DFT results

Crystal & Space group & System & experimental value & Method & Remark & Result \\
\hline
Sc3Se & Cmcm & (130) surface & - & r2SCAN & - & workfunction 3.2 eV \\
zinc blende BN & - & - & band gap = 6.3 eV (zincblende, single crystal, indirect, band edge emission) & HSE06 & - & calculated band-gap energy 5.8 eV \\
AgCuHgGeTe4 & I-4 & - & - & r2SCAN+rVV10 & - & cell volume per atom 30 Å³ per atom \\
hexagonal Ti4Al3 & P6/mmm, #191 & (30-31)-oriented surface & - & r2SCAN & - & surface energy γ 2.1 J/m² \\
monoclinic Ca2Pd2Ga & C2/c, #15 & - & - & phonons alone in r2SCAN, at 300 K & - & electron MFP at 300 K 20.8 nm; r2SCAN electron-phonon resistivity at 300 K, SOC-corrected where applicable 18.90 μΩ cm \\
monoclinic Zr2CO & C2/c, #15 & (110)-oriented surface & - & r2SCAN & - & surface energy γ 1.6 J/m² \\
orthorhombic La4O4Se2S & Amm2, #38 & - & - & r2SCAN+rVV10 & - & calculated Eg^dir 1.94 eV \\
orthorhombic Fe13Pt3 & Amm2, #38 & - & - & r2SCAN & - & compression modulus 192 GPa \\
cubic Al5S8 & F-43m, #216 & - & - & r2SCAN+rVV10 & - & ΔEf -1.1 eV/atom \\
BaSi4O9 & P321 & - & - & r2SCAN & - & modulus of rigidity (G) 74 GPa; elastic modulus (E) 186 GPa \\
rhombohedral Ba3Lu4O9 & R3, #146 & - & - & r2SCAN+rVV10 & - & crystallographic density Dx 8.16 g/cm³; ΔE vs. competing phases -7 meV per atom; cohesion energy 6.72 eV/atom \\
tetragonal CuZn2GaTe4 & I-42m, #121 & - & - & r2SCAN & - & largest eigenvalue of κ_lat (r2SCAN, phonon BTE, T = 300 K) 12.21 W/m·K \\
HoPtAs & P63/mmc & - & - & r2SCAN & - & electron-phonon resistivity at 300 K 45 μΩ cm \\
Y3SiN & P4/mbm & - & - & PBEsol & - & magnetization M 0.1 μB per atom \\
trigonal Bi4MgTe7 & P-3m1, #164 & - & - & HSE06 & - & cell volume per atom 35 Å³ per atom \\
trigonal Mg2NbN2 & P-3m1, #164 & - & - & r2SCAN+rVV10 & - & ΔEf -0.9 eV/atom \\
tetragonal Zr5AlSn2 & I4/mcm, #140 & (101)-oriented surface & - & PBEsol & - & surface energy γ 1.8 J/m² \\
orthorhombic BaDyCuTe3 & Cmcm, #63 & - & - & HSE06 & 4f levels left out & calculated band-gap energy 1.1 eV \\
hexagonal DyMgAl & P-62m, #189 & - & - & r2SCAN & - & modulus of rigidity (G) 48 GPa; elastic modulus (E) 115 GPa \\
WZnAl2 & I4/mmm & - & - & r2SCAN, from the Fermi surface & - & directionally averaged Drude plasma energy 2.34 eV \\
tetragonal Hf3Se2 & I4/mmm, #139 & - & - & optB86b-vdW & - & crystallographic density Dx 11.00 g/cm³; ΔE vs. competing phases 37 meV per atom; total density of states (TDOS) at EF 0.33 per eV per atom \\
tetragonal Ag2HgSnTe4 & I-42m, #121 & - & - & HSE06 & without spin-orbit coupling & calculated band-gap energy 0.3 eV \\
Sr6CaSn(BO3)6 & R-3 & - & - & r2SCANh & - & ΔEf -3.0 eV/atom \\
galaxite (MnAl2O4) & - & - & shear modulus = 88.7 GPa (single crystal, Brillouin scattering) & r2SCAN & - & modulus of rigidity (G) 83 GPa; elastic modulus (E) 218 GPa \\
monoclinic Ga2AlTe3 & C2/m, #12 & - & - & r2SCAN, of the electrons alone, at long wavelengths & - & birefringence Δn 0.412; real part of the refractive index 2.794 \\
orthorhombic BaLa2O4 & Cmce, #64 & - & - & r2SCAN with the gap of HSE06, with independent particles & - & extinction coefficient k of the film at 193 nm 0.71; refractive index n of the film at 193 nm 2.52 \\
orthorhombic ordered SbTe0.5S2.5 & Cmcm, #63 & - & - & HSE06+D3 & - & calculated Eg^dir 0.74 eV; crystallographic density Dx 3.88 g/cm³; ΔE vs. competing phases 161 meV per atom \\
trigonal BiSb2Te3 & P-3m1, #164 & - & - & r2SCAN+rVV10 & without scattering by electrons; metallic, and in good metals electrons carry most of the heat; the lattice part leaves out scattering by electrons, so may be too high & lattice contribution to the thermal conductivity along a at 300 K (Boltzmann transport, r2SCAN functional) 1.92 W/m·K; lattice thermal conductivity along the b axis at 300 K (BTE, r2SCAN) 1.92 W/m·K; κL along c at 300 K (r2SCAN-BTE) 0.41 W/m·K; isotope-pure κph at T = 300 K, averaged over directions (BTE, r2SCAN) 1.42 W/m·K; largest eigenvalue of κ_lat (r2SCAN, phonon BTE, T = 300 K) 1.92 W/m·K \\
monoclinic Sc2HCl2 & C2/m, #12 & - & - & r2SCAN & the magnetic order is undecided & magnetization M 0.1 μB per atom \\
rhombohedral PbHf(BO3)2 & R-3, #148 & temperature: 300, mass of: Pb, mass: 87.6 & - & Boltzmann equation in the hybrid HSE06, with Pb's mass set to 87.6 & - & proportion of lattice thermal conductivity due to interband phonon tunnelling at 300 K (Boltzmann transport, HSE06, modified mass for one element) 13.86 %; proportion of heat-carrying phonon scattering due to 4-phonon interactions at 300 K (Peierls-Boltzmann equation, HSE06 hybrid functional, one element assigned a different mass) 18.3 %; κL-weighted median phonon MFP at 300 K (HSE06 BTE, one element's atomic mass modified) 6.9 nm; a-axis lattice thermal conductivity at 300 K (BTE, HSE06, atomic mass of one element modified) 2.80 W/m·K; lattice thermal conductivity along the b axis at 300 K from the Boltzmann transport equation in HSE06 with the atomic mass of one element changed 2.80 W/m·K; lattice thermal conductivity along the c axis at 300 K (BTE, HSE06) with the atomic mass of one element altered 1.73 W/m·K \\
tetragonal BeCdGe2P4 & I-4, #82 & - & - & HSE06 & - & calculated band-gap energy 1.7 eV \\
cubic Zr3Zn2O & P4132, #213 & (100)-oriented surface & - & r2SCAN & - & workfunction 3.6 eV \\